First-principles data

formula  space group  case  experiment  theory  remark  result
Ca5As8  C2/m  -  -  PET-OMAD-S+D3(BJ) (machine-learned potential)  -  elastic-constant Debye temperature TD 329.2 K
hexagonal Ga₂S₃  -  (0001)-plane biaxial strain: +1%  unstrained Ga2S3 (Cc): band gap 3.2 eV  DFT-HSE06  -  calculated Eg^dir 2.924 eV
tetragonal K₂HgSnSe₄  I-42m  P = 2 GPa  K2HgSnSe4 (I-42m) at ambient pressure: volume 28.27 Å³/atom (diffraction)  DFT-PBEsol  -  atomic volume 25.8 A^3/atom
rhombohedral Mg₂HgZn₂Se₅  R3m  -  -  r2SCAN+SOC  -  ΔHf -0.96 eV per atom
C40 CrSi2  P6222  -1% biaxial strain in the (0001) plane  -  BLYP  -  minimum optical phonon frequency ω_min at the Γ point (imaginary modes negative) 203.7 cm^-1
tetragonal CaGa₂Se₄  P-42m  -  CaGa2Se4 (Fddd): volume 25.00 Å³/atom (diffraction)  r2SCAN+D3(BJ)  -  atomic volume 28.5 A^3/atom
monoclinic CdZn₂Te₃  Cc  (001)-plane biaxial strain: +0.75%  -  DFT-r2SCAN  -  minimum optical phonon frequency ω_min at the Γ point (imaginary modes negative) 37.24 cm^-1; mean electronic dielectric constant ε∞ 7.809; polarization-averaged long-wavelength refractive index 2.794
monoclinic K₃Al₂GaSb₃H₃  Cm  -  -  DFT-HSE06  -  calculated energy gap 2.10 eV
GeO  Fm-3m  -  -  DFT-r2SCAN  -  density 5.560 g/cc; average nearest-neighbor distance ⟨dNN⟩ 2.365 Å; length of lattice vector a 4.731 Å; O-site bond length averaged over the 6 nearest neighbours 2.365 Å
AlNiP  P-6m2  -  -  DFT-PBEsol  without LO-TO splitting  maximum zone-center phonon frequency (no LO-TO splitting) 428 cm^-1
monoclinic Cd₂HgSe₃  Cm  -  -  HISS+SOC  -  calculated energy gap 0.99 eV
tetragonal Ca₂AgIn  P4/mmm  -  -  DFT-PBEsol  -  atomic volume 25.8 A^3/atom
Si3C2Ge  Imm2  -  -  MACE-MPA-0 (machine-learned potential)  -  shear modulus (VRH average) 68.90 GPa; polycrystalline Young's modulus (Hill) 179.8 GPa; Poisson's ratio (Hill) 0.305; empirical Vickers hardness estimate 10.40 GPa; polycrystalline longitudinal sound velocity 8.074 km/s; shear sound speed (polycrystalline) 4.276 km/s
monoclinic Pb₂MgSnSe₄  P2/m  -  -  DFT-r2SCAN  -  atomic volume 26.8 A^3/atom
orthorhombic HfMoGe₂  Imm2  -  -  PET-OMat-S (machine-learned potential)  -  ΔHf -0.13 eV per atom
orthorhombic Ba₄PCl₅  Immm  -  -  vdW-DF-C09  doubtful  CBM effective mass 0.48 m0
tetragonal GaPSe₄  P-42c  -  -  PET-OMat-S+D3(BJ) (machine-learned potential)  doubtful: it relaxed to a cell whose proportions differ from the given one's by over 8%  atomic volume 27.0 A^3/atom
full-Heusler NbFe₂Al  Fm-3m  (110)-plane biaxial strain: +2%  -  DFT-r2SCAN  -  minimum optical phonon frequency ω_min at the Γ point (imaginary modes negative) 227.9 cm^-1
monoclinic KNaAl₂Po₃Te  C2  -  -  DFT-PBEsol  -  bulk modulus B 22 GPa
cubic Ca₆SnO₈  Fm-3m  P = 1.5 GPa  -  TPSSh  -  calculated energy gap 4.51 eV
tetragonal SrLa₂S₂F₄  I4/mmm  (001)-plane biaxial strain: +1%  -  evGW@r2SCAN  -  calculated Eg^dir 4.531 eV
tetragonal B₂NP  I-42d  P = 3 GPa  -  DFT-HSE06  -  calculated Eg^dir 3.436 eV
cubic WMo₂Cr  F-43m  (001)-plane biaxial strain: -2.25%  -  DFT-r2SCAN  without LO-TO splitting  maximum zone-center phonon frequency (no LO-TO splitting) 288 cm^-1
tetragonal Cu₂GaAl₃  P-4m2  -  -  MACE-MPA-0 (machine-learned potential)  -  atomic volume 16.2 A^3/atom